Calculated properties

r2SCAN0 run on cubic Au3NbTe4 (P-43m, no. 215) finished: computed energy band gap = 2.36 eV
HSEsol+SOC run on tetragonal BaCaCu (P4/nmm, no. 129), lattice fixed to that of BaCaZn finished: computed energy band gap = 0.00 eV
HISS run on monoclinic MgV2Te4 (C2/m, no. 12) finished: computed energy band gap = 0.44 eV
TM run on orthorhombic Cu2GeSe3 (Imm2), +1% biaxial strain in the (010) plane finished: computed energy band gap = 0.00 eV [experiment: unstrained Cu2GeSe3 (Imm2): band gap = 0.78 eV (direct)]
N12-SX run on cubic KBaBi (F-43m, no. 216), lattice fixed to that of KBaSb finished: computed energy band gap = 1.32 eV
WC run on CsK2BiF6 (R3) finished: computed energy band gap = 4.92 eV
HSE06 run on trigonal FrRb2H3 (P-3m1, no. 164) finished: computed energy band gap = 3.29 eV
HSE06 run on CdGeO3 (R-3c) finished: computed energy band gap = 2.86 eV
HSE06 run on rhombohedral SrCO3 (R3m, no. 160), +0.75% strain applied along the [0001] axis finished: computed energy band gap = 6.25 eV
HSE06 run on tetragonal SrIrPdGa2 (I-4m2, no. 119) finished: computed energy band gap = 0.00 eV
GGA-PBEsol run on awaruite (Ni3Fe), (001) in-plane biaxial strain of -1.2% finished: computed energy band gap = 0.00 eV
vdW-DF2 run on rhombohedral Mg2Cd3SeTe4 (R3m, no. 160), (10-10) in-plane biaxial strain of +1.6% finished: computed energy band gap = 0.44 eV
HSE06 run on monoclinic HfZrO4 (Pc, no. 7), (001) in-plane biaxial strain of +0.5% finished: computed energy band gap = 5.54 eV
HSE03 run on HfAgGa (Amm2) finished: computed energy band gap = 0.00 eV
HSEsol run on cubic BNbO4 (F-43m, no. 216), (001) in-plane biaxial strain of +2% finished: computed energy band gap = 5.83 eV
HSE06 run on Ti2PtSi2 (C2/m) finished: computed energy band gap = 0.00 eV
HSE06 run on hexagonal TiNiCuAl (P-6m2, no. 187), lattice fixed to that of ZrNiCuAl finished: computed energy band gap = 0.00 eV
r²SCAN run on orthorhombic Cu2SiSe3 (Imm2, no. 44), pressurized to 1 GPa finished: computed energy band gap = 0.00 eV
LDA run on wolframite-type NiMoO4 (P2/c, no. 13), (010) in-plane biaxial strain of +2% (remark: not the ground state) finished: computed energy band gap = 0.18 eV [experiment: unstrained NiMoO4 (P2/c): band gap = 1.7 eV (polycrystal, 295 K, optical reflectance edge)]
WC run on orthorhombic Pb2HgSnS4 (Pmm2, no. 25) finished: computed energy band gap = 0.00 eV
HSE06 run on trigonal Cu2In2Sn (P-3m1, no. 164) finished: computed energy band gap = 0.00 eV
HSE06 run on SnS2 (Fd-3m), +1.8% shear strain between [001] and [110] finished: computed energy band gap = 2.04 eV [experiment: SnS2 (P-3m1): band gap = 2.2 eV (n-type)]
LDA run on BaPtCu4 (P-6m2) finished: computed energy band gap = 0.00 eV
HSE06 run on YGe3 (Cmcm), +2% uniaxial strain along [010], other dimensions held finished: computed energy band gap = 0.00 eV